DFT results

According to r²SCAN, a (11-20) thin film of Rh2CoAl (t ≈ 8 Å, outermost Al atoms replaced with Ni) has an electronic density of states near the Fermi level (within about 0.2 eV) of 0.962 states/eV per atom, a spin polarization ratio near the Fermi energy of -24.55 % and a maximum site-projected spin moment of 2.093 Bohr magnetons. According to HSE06, Pd_Ag in chalcopyrite silver aluminum diselenide (I-42d) (on 1 of 10 sublattice sites) has a theoretical max. energy gap near EF of 1.742 eV, a theoretical E_gap (HOMO-LUMO) of 1.742 eV, a total magnetization of the cell of 1 Bohr magnetons and a maximum site-projected spin moment of 0.651 Bohr magnetons. In the lab, undoped AgAlSe2 (I-42d) shows a band gap of 2.55 eV. According to r2SCAN+rVV10, Y2Ti2Ga2B (C2/m) has an average volume per atom of 19.9 A^3/atom. At the HSE06 level, a (0001) thin film of vanadium metal (V) (~11 Å thick) shows an electronic density of states near the Fermi level (within about 0.2 eV) of 0.973 states/eV per atom.